{"formula": "In2SiO5", "sg": "Pnnm", "xc": "PBE0", "theoretical direct band gap [eV]": 4.76, "crystal density [g/cm3]": 4.90, "energy above the convex hull of competing phases [meV atom⁻¹]": 53}
{"formula": "Nd4N2Cl3(0001) surface", "sg": "P-3m1", "xc": "r2SCAN+rVV10", "electron work function [eV]": 5.04}
{"formula": "Sc3IrZn2", "sg": "Cmmm", "xc": "r2SCAN", "imaginary part of the interband dielectric function averaged over 800–2500 nm": 26.9, "spectrally averaged (700–1350 nm) volume-normalised absorption of a small nanosphere in water [μm² per μm³]": 6.7, "spectrally averaged (400–700 nm) volume-normalised absorption of a small nanosphere in water [μm² per μm³]": 17.8}
{"formula": "SrBi2O6", "sg": "P-31m", "xc": "HSE06", "theoretical direct band gap [eV]": 3.05, "crystal density [g/cm3]": 6.97, "energy above the convex hull of competing phases [meV atom⁻¹]": 24}
{"formula": "Pr3Si2S8I", "sg": "C2/c", "xc": "r2SCAN+rVV10", "cell volume per atom [Å³ per atom]": 24.1, "lab value": "volume 23.64 Å³/atom (diffraction)"}
{"formula": "MgHg2Se3", "sg": "Imm2", "xc": "HSE06", "theoretical direct band gap [eV]": 0.97}
{"formula": "ScRh2Sn2", "sg": "P4/nmm", "case": "start: r²SCAN", "xc": "G₀W₀@r2SCAN", "τe at 2 eV (G₀W₀) [fs]": 2.86, "electron λ_inel (2 eV, G₀W₀) [nm]": 0.4, "τh at 2 eV (G₀W₀) [fs]": 5.5, "hole IMFP at 2 eV (G0W0) [nm]": 0.9, "electron λ_inel (5 eV, G₀W₀) [nm]": 0.8}
{"formula": "CoAl6", "sg": "Cmcm", "case": "(100) surface, no spin", "xc": "PBEsol", "electron work function [eV]": 4.23}
{"formula": "ZrNbTc", "sg": "P4/nmm", "xc": "r2SCAN", "magnetization M [Bohr magnetons per atom]": 0.00}
{"formula": "scheelite-type BaMoO4", "sg": "I41/a", "case": "(114) surface", "xc": "r2SCAN", "surface energy per unit area [J/m2]": 0.53}
{"formula": "YZn11Al", "sg": "Imm2", "case": "(001) surface", "xc": "r2SCAN", "surface energy per unit area [J/m2]": 1.13}
{"formula": "Ho2Re2C3", "sg": "C2/m", "case": "(20-1) surface", "xc": "PBEsol", "surface energy per unit area [J/m2]": 2.33}
{"formula": "CaFe2O4-type calcium gallate", "xc": "derived from HSE06, and from the Bethe-Salpeter equation (on r2SCAN's bands, from G0W0's gap), with any spin-orbit correction", "E_opt (lowest bright exciton, with any SOC correction) [eV]": 5.65}
{"formula": "AgCdGaTe3(310) surface", "sg": "C222_1", "xc": "r2SCAN+rVV10", "surface energy per unit area [J/m2]": 0.39}
{"formula": "Ag2HgSiTeS3(110) surface", "sg": "Cm", "xc": "r2SCAN+rVV10", "surface energy per unit area [J/m2]": 0.43}
{"formula": "Cd4ZnSe5", "sg": "R3m", "xc": "r2SCAN", "lattice thermal conductivity along the a axis at 300 K from the Boltzmann transport equation with r2SCAN [W/(m·K)]": 4.52, "b-axis lattice thermal conductivity at 300 K from the Boltzmann transport equation with r2SCAN [W/(m·K)]": 4.52, "κL along c at 300 K (r2SCAN-BTE) [W/(m·K)]": 4.51, "phonon mean free path at which the normalized cumulative κL reaches 0.5 (BTE with r2SCAN, T = 300 K) [nm]": 97.4, "isotropic average of the lattice thermal conductivity tensor at 300 K without isotopic disorder (phonon Boltzmann equation, r2SCAN meta-GGA) [W/(m·K)]": 4.59, "fractional four-phonon contribution to the inverse lifetime of heat-carrying phonons at 300 K from Boltzmann transport theory at the r2SCAN level [%]": 26.6}
{"formula": "AlGe", "sg": "F-43m", "xc": "r2SCAN", "ΔHf [eV per atom]": 0.27}
{"formula": "MgIn2O4", "sg": "Imma", "case": "(001) surface", "xc": "r2SCAN+rVV10", "remark": "may be polar", "surface energy per unit area [J/m2]": 1.70}
{"formula": "Ga2GeTe", "sg": "I-42d", "xc": "G0W0 with spin-orbit coupling", "theoretical band gap [eV]": 0.81}
{"formula": "TaNbC2", "sg": "R-3m", "xc": "r2SCAN, from the optical spectrum", "plasma frequency ωp of the free electrons [eV]": 7.29}
{"formula": "ZnAlSbTe", "sg": "Pmn21", "xc": "HSE06", "theoretical direct band gap [eV]": 2.13}
{"formula": "Nd4Zn3Ga", "sg": "R-3m", "xc": "r2SCAN", "ΔHf [eV per atom]": -0.41}
{"formula": "CuTaS3", "sg": "Pnma", "xc": "AMSET without the carriers' screening of phonons (r2SCAN's bands fitted to HSE06's, with spin-orbit coupling)", "ratio of POP to total scattering rate for holes in the pristine crystal at T = 900 K [%]": 94, "AMSET peak σS² along the most favorable axis divided by σS² along the least favorable axis at equal p-type doping and 900 K": 7.5, "AMSET best-axis power factor S²σ at optimal hole doping at 900 K [μW/(cm K²)]": 43.7, "hole conductivity σp from AMSET (10¹⁹ holes/cm³, 900 K) [S/cm]": 7, "μp from AMSET at 900 K and 10¹⁹ holes/cm³ [cm² V⁻¹ s⁻¹]": 4}
{"formula": "Ag2V2O7", "sg": "C2/c", "xc": "r2SCAN+U", "largest atomic magnetic moment [Bohr magnetons]": 0.35, "spontaneous magnetization [T]": 0.00, "E(lowest non-FM order) − E(FM) [meV per magnetic atom]": -27}